When Bi$_{3}$CuSiSe$_{7}$ in P6$_{3}$ is calculated with WC, the computed band gap E$_{g}$ is 0.95 eV.
When Ge$_{3}$ZrO$_{8}$ in P$\bar{4}$2m is calculated with evGW@r2SCAN, the computed band gap E$_{g}$ is 4.13 eV.
When In$_{7}$Te$_{10}$ in R32 (+1.5% biaxial strain in the (0001) plane, other dimensions held) is calculated with r2SCANh, the computed band gap E$_{g}$ is 1.84 eV.
When ordered GaTe$_{0.5}$Se$_{0.5}$ in P$\bar{3}$m1 (at 4 GPa) is calculated with TASK, the computed band gap E$_{g}$ is 1.07 eV. As measured, GaTe0.5Se0.5 (alloy, monoclinic, C2/m) has a band gap of 1.8 eV (nanostructure, photoluminescence).